{"formula": "HfPtSe2Te2", "sg": "Pm", "xc": "PBE+D3(BJ)", "formation energy [eV per atom]": -0.65}
{"formula": "fcc Co", "xc": "RPBE", "density of states within about 0.4 eV of the Fermi level [states/eV per atom]": 1.060, "spin polarisation near the Fermi level [%]": -69.05, "largest spin moment on one atom [μB]": 1.655, "experiment": "Co (cubic close-packed (fcc), nanocrystalline, Fm-3m): ordered moment = 1.8 μB (film, 21.6 nm, for Co, 300 K, SQUID magnetometry)"}
{"formula": "Cd8S7Se", "sg": "Cmmm", "case": "neutral missing sulfur atom (site 2 of 3), 32-atom cell, from the pure elements", "xc": "DFT (PBEsol)", "formation energy [eV]": 2.05}
{"formula": "LuH2", "case": "(111) film, about 14 Å thick, with N for the outermost H", "xc": "DFT (PBE)", "computed band gap [eV]": 0.00}
{"formula": "rock-salt CsCl", "sg": "Fm-3m", "case": "(001) surface, 13.8 Å film", "xc": "DFT (PBE)", "electron affinity [eV]": 1.14}
{"formula": "AgZn2", "sg": "P6_3/mmc", "xc": "PET-OMAD-S (machine-learned potential)", "volume [Å³ per atom]": 14.7}
{"formula": "FeB4", "case": "slab model of the (010) surface, about 8 Å thick, with C for the outermost B", "xc": "DFT (PBE)", "remark": "doubtful", "density of states within about 0.2 eV of the Fermi level [states/eV per atom]": 0.351}
{"formula": "SrMgF4", "sg": "Cmc2_1", "case": "substitutional lithium on the magnesium site, 1 in 4", "xc": "DFT (PBE)", "net spin moment of the cell [μB]": 0.999, "largest spin moment on one atom [μB]": 0.210}
{"formula": "Mg2ZnS3(11-20) slab", "sg": "P-3m1", "case": "3.6 Å film", "xc": "HSE06@PBE", "electron affinity [eV]": 3.22}
{"formula": "RbAlHf2S6", "sg": "P4/mmm", "xc": "DFT-LDA", "computed band gap [eV]": 0.00}
{"formula": "PbGeSi6C6Sn2", "sg": "Pm", "xc": "DFT (PBE)", "mean distance from Ge to its 3 nearest neighbours [Å]": 2.547, "mean distance from Pb to its 3 nearest neighbours [Å]": 2.898}
{"formula": "3C-SiC", "sg": "F-43m", "xc": "DFT (PBEsol)", "computed band gap [eV]": 1.28, "experiment": "band gap = 2.36 eV (3C, 300 K)"}
{"formula": "PtHgPb4(100) slab", "sg": "I422", "case": "7.6 Å film", "xc": "r2SCAN meta-GGA", "density of states within about 0.2 eV of the Fermi level [states/eV per atom]": 0.470}
{"formula": "SnSi4C5", "sg": "P3m1", "xc": "DFT (PBE)", "computed widest gap near the Fermi level [eV]": 0.795, "computed gap between filled and empty levels [eV]": 0.795}
{"formula": "B2 TiZn", "sg": "Pm-3m", "case": "neutral missing zinc atom, 32-atom cell, Zn-rich", "xc": "MACE-MPA-0 (machine-learned potential)", "formation energy [eV]": 1.85}
{"formula": "B2 CoAl", "sg": "Pm-3m", "case": "(110) surface, 5.9 Å film", "xc": "r2SCAN meta-GGA", "remark": "doubtful: it includes the strain energy of another functional's geometry", "surface energy [J/m²]": 2.48}
{"formula": "Cu2InAl3", "sg": "Fmm2", "xc": "PET-OMat-S (machine-learned potential)", "formation energy [eV per atom]": -0.06}
{"formula": "Pt4CuAl10", "sg": "I4/mmm", "xc": "DFT (PBE)", "lattice constant a [Å]": 4.174, "lattice constant c [Å]": 29.71}
{"formula": "KNaI2(11-20) slab", "sg": "R-3m", "case": "9.4 Å film", "xc": "HSE06 hybrid DFT", "ionization potential [eV]": 6.24}
{"formula": "AgCd", "sg": "R-3m", "xc": "DFT (PBEsol)", "volume [Å³ per atom]": 18.2, "experiment": "AgCd (Pm-3m): volume = 18.46 Å³/atom (diffraction)"}
{"formula": "ramsdellite MnO2(001) slab", "case": "9.3 Å film", "xc": "DFT (PBEsol)", "remark": "not the ground state", "electron affinity [eV]": 6.16, "experiment": "MnO2 (β, P42/mnm): electron affinity = 5.29 eV (pyrolytic, n-type, high vacuum after heat treatment)"}
{"formula": "Zn2TeS", "sg": "P-4m2", "xc": "DFT (PBEsol)", "energy of mixing from ZnTe and ZnS in the F-43m structure [meV/atom]": 63.17}
{"formula": "Pb4S2SeTe(11-20) slab", "sg": "R3m", "case": "6.6 Å film", "xc": "r²SCAN0", "ionization potential [eV]": 5.35}
{"formula": "ZrV2N3(10-10) slab", "sg": "P-3m1", "case": "10.4 Å film", "xc": "DFT (PBEsol)", "work function [eV]": 4.34}